{"compound": "Co4Ti6Si3Ge3", "space_group": "Amm2, no. 38", "method": "HSE", "remark": "doubtful: it includes the strain energy of another functional's geometry", "formation enthalpy [eV/atom]": -0.55}
{"compound": "C20H16Br2", "space_group": "P-1", "system": "+1.5% biaxial strain in the (001) plane, other dimensions held", "method": "rVV10", "remark": "doubtful", "CBM effective mass [m0]": 1.62}
{"compound": "SnGaPt2Mg4", "space_group": "P-6m2, no. 187", "method": "GGA-PBEsol", "formation enthalpy [eV/atom]": -0.60}
{"compound": "K2Cu2TiSe4", "space_group": "C222", "method": "HSE", "lowest photon energy hν with α ≥ 10 μm⁻¹ [eV]": 3.036, "optical reflectivity at a wavelength of 589 nm [%]": 18.81, "RI at 589 nm": 2.531, "imaginary part of the refractive index at 589 nm": 0.000, "RI at 193 nm": 2.189, "imaginary part of the refractive index at 193 nm": 1.207}
{"compound": "MoCrV2", "space_group": "P4/mmm, no. 123", "method": "HSE", "remark": "doubtful: it includes the strain energy of another functional's geometry", "formation enthalpy [eV/atom]": 0.19}
{"compound": "PtPdGe", "space_group": "P63mc, no. 186", "system": "+1.2% biaxial strain in the (0001) plane", "method": "GGA-PBEsol", "cell volume per atom [Å3/atom]": 15.7}
{"compound": "Hg3Zn4Te7", "space_group": "R3m", "system": "R3m order with 14% unlike pairs", "method": "LDA", "remark": "doubtful: it includes the strain energy of another functional's geometry", "formation enthalpy [eV/atom]": -0.16}
{"compound": "MgSn3C", "space_group": "Pm-3m", "method": "r²SCAN", "formation enthalpy [eV/atom]": 0.87}
{"compound": "silver(III) oxide", "space_group": "Fdd2, no. 43", "system": "+2% biaxial strain in the (100) plane, other dimensions held", "method": "GW (G0W0 from HSE06)", "theoretical band gap [eV]": 1.82}
{"compound": "Ti4PAsSb2", "space_group": "P2/m, no. 10", "method": "HSE", "theoretical band gap [eV]": 0.00}
{"compound": "C4Cl4S3", "space_group": "P-1", "experiment": "volume = 21.18 Å³/atom (180 K, diffraction)", "method": "rVV10", "cell volume per atom [Å3/atom]": 20.3}
{"compound": "Ni4PtSr", "space_group": "P-6m2, no. 187", "method": "r²SCAN", "theoretical band gap [eV]": 0.00}